trigonal Au-Ag-In compound AuAg3In2 (space group P3m1, No. 156), Hg_Ag defect (site 4 of 6), sublattice concentration 1/24 / r²SCAN / near-Fermi-level density of states (DOS, window half-width ≈ 0.4 eV): 0.316 states/eV per atom
triclinic MgSb2P2O10 (space group P1, No. 1), C_P defect (site 1 of 2), sublattice concentration 1/6 / r²SCAN / ΔE_sub: 5.13 eV
tetragonal strontium iridium cobalt boride (SrIrCoB2) (space group I-4m2, No. 119), (100)-oriented surface, 3.7 Å slab / HSE06 (remark: doubtful) / near-Fermi-level density of states (DOS, window half-width ≈ 0.2 eV): 0.431 states/eV per atom
barite-type KBF4(001), 10.5 Å slab / r²SCAN / ionization energy: 9.31 eV
orthorhombic cobalt germanide (CoGe) (space group Pnma, No. 62), (100)-oriented surface, 10.7 Å slab / HSE06 / calculated energy band gap: 0.00 eV; vs measured: bulk CoGe (P213): band gap = 0 eV (metallic, no gap)
triclinic Cd5HgS4Te2 (space group P1, No. 1), Cl_S defect (site 3 of 4), sublattice concentration 1/16 / r²SCAN / a-axis length: 4.355 angstrom / unit-cell parameter b: 7.506 angstrom / length of lattice vector c: 11.46 angstrom / average nearest-neighbor distance at the 4-coordinate dopant site: 2.867 angstrom / relative change in volume per atom: 1.430 %
trirutile ZnTa2O6, Pb_Ta defect, sublattice concentration 1/8 / HSE06 / calculated widest band gap in the vicinity of the Fermi level: 3.753 eV / calculated energy separation between the highest filled and lowest empty states: 0.000 eV; vs measured: undoped ZnTa2O6 (Pbcn): band gap = 4.36 eV
Co3CuAl4 (space group P2/m) / PBEsol / incompressibility: 168 GPa
orthorhombic ZnSiO3(100) (space group Pnma, No. 62), 9.8 Å slab / PBEsol / γ_surf: 1.17 J m-2
monoclinic Y-Cu-Ga compound Y3Cu2Ga9 (space group C2/m, No. 12), Al_Ga defect (6-fold site), sublattice concentration 1/18 / HSE06 (remark: doubtful: the cells may differ in a second way, such as a distortion that only some of them made, so their differences needn't come from the stated change) / near-Fermi-level density of states (DOS, window half-width ≈ 0.4 eV): 0.279 states/eV per atom
GeO, As_O defect in a sheet, dopant: As, 6.25% / HSE06 / WF: 5.20 eV
hexagonal Sr-Ag-In compound SrAgIn(10-10) (space group P-62m, No. 189), 6.7 Å slab / r2SCAN+SOC / WF: 2.53 eV
tetragonal niobium tungsten molybdenum silicide (NbWMo2Si8) (space group I4/mmm, No. 139) / HSE06 / near-Fermi-level density of states (DOS, window half-width ≈ 0.4 eV): 0.183 states/eV per atom
cubic hafnium silicide (HfSi) (space group Fm-3m, No. 225) / PBEsol / Voigt-Reuss-Hill Poisson ratio ν_VRH: 0.347
BaV2P4O14 (space group P-1), S substituting for O (site 5 of 7), 1 in 28 / HSE06 / calculated energy separation between the highest filled and lowest empty states: 2.850 eV / net spin magnetisation per cell: 8 Bohr magnetons / maximum site-projected spin moment: 1.649 Bohr magnetons
Sc2SbSe (space group Pmmn), (001) surface, 13.8 Å film / r²SCAN / mean nearest-neighbour (NN) spacing: 2.796 angstrom / slab thickness between the outermost nuclei: 12.89 angstrom / minimum nearest-neighbour distance: 2.711 angstrom
TbCu4In (space group F-43m) / PBEsol / near-Fermi-level density of states (DOS, window half-width ≈ 0.4 eV): 1.130 states/eV per atom / spin polarisation of the electronic states near the Fermi level: -85.03 % / maximum site-projected spin moment: 5.876 Bohr magnetons
Ba4SiGe3N8 (space group P-4) / PBEsol+D3(BJ) / directionally averaged hole effective mass (harmonic mean): 1.382 m₀
tetragonal calcium gold fluoride (CaAuF4) (space group I4/mcm, No. 140), neutral Vac_F defect, 24-atom host supercell, chemical potentials taken from the elemental phases / r²SCAN / formation enthalpy: 2.42 eV
Ba2Ga2SnGeSb6 (space group Pm) / optB86b-vdW (remark: doubtful: it includes the strain energy of another functional's geometry) / formation energy per atom: -0.32 eV atom⁻¹
FeAsSe (space group P21/c) / PET-OMat-S (machine-learned potential) / formation energy per atom: -0.33 eV atom⁻¹
rhombohedral strontium scandium bismuth oxide (Sr2ScBiO6) (space group R-3, No. 148) / PBEsol / average electronic part of the relative permittivity: 4.932 / direction-averaged n(0): 2.221 / Δn (n_e − n_o): -0.022
Ni3In4 (space group C2/m), (110) surface, 11.6 Å film / r²SCAN / near-Fermi-level density of states (DOS, window half-width ≈ 0.2 eV): 0.579 states/eV per atom
1T-TiSe2 (space group P-3m1, No. 164) / MS-PBEl / near-Fermi-level density of states (DOS, window half-width ≈ 0.4 eV): 0.274 states/eV per atom
Rh3Co5 (space group P2/m) / r²SCAN / net magnetization: 1.55 Bohr magnetons per atom
rhombohedral La2MnNiO6 (space group R-3) / r2SCAN-L / calculated widest band gap in the vicinity of the Fermi level: 1.194 eV / calculated energy separation between the highest filled and lowest empty states: 1.194 eV; vs measured: La2MnNiO6 (P21/c): band gap = 1.4 eV
rhombohedral La-Rh-Al compound La2Rh3Al (space group R-3m, No. 166), neutral Rh_La defect, 24-atom host supercell, chemical potentials taken from the elemental phases / r²SCAN / formation enthalpy: 2.03 eV
NiAlS2 (space group I-42d) / r²SCAN (remark: doubtful: the cell's symmetry or starting geometry may have kept it from a lower structure) / near-Fermi-level density of states (DOS, window half-width ≈ 0.4 eV): 0.434 states/eV per atom / spin polarisation of the electronic states near the Fermi level: -97.90 % / maximum site-projected spin moment: 0.880 Bohr magnetons
Sr2TiPbO6 (space group P21/c) / r2SCAN+rVV10 / calculated widest band gap in the vicinity of the Fermi level: 2.360 eV / calculated energy separation between the highest filled and lowest empty states: 2.360 eV
TaNi4Cu (space group F-43m) / OFR2 / near-Fermi-level density of states (DOS, window half-width ≈ 0.4 eV): 0.711 states/eV per atom
tetragonal barium magnesium gold silicide (Ba2MgAu4Si3) (space group P-4m2, No. 115) / HISS / near-Fermi-level density of states (DOS, window half-width ≈ 0.4 eV): 0.317 states/eV per atom
Co3OsGa (space group Cm) / PBEsol / volume per atom: 11.4 A^3/atom